Crystal  Symmetry  Method  Volume [Å³ per atom]  experiment
hexagonal Zr4Al3C6  P63/mmc, no. 194  r²SCAN  12  -
tetragonal Mn6ZnGeN2  P4/mmm, no. 123  r²SCAN  13  -
tetragonal ErTiP  P4/nmm, no. 129  r²SCAN  18  -
monoclinic Ga4SiO8  C2/m, no. 12  r²SCAN  10  -
diamond cubic Si  Fd-3m  r2SCAN+rVV10  20  volume = 20.02 Å³/atom (300 K, diffraction)
monoclinic VTe2 (vanadium ditelluride)  C2/m, no. 12  r2SCAN+rVV10  26  volume = 24.47 Å³/atom (diffraction)
rhombohedral ordered Hg0.5Cd0.5Te  R3m, no. 160  r2SCAN+rVV10  35  -
tetragonal RbNaO  P4/nmm, no. 129  r²SCAN  18  -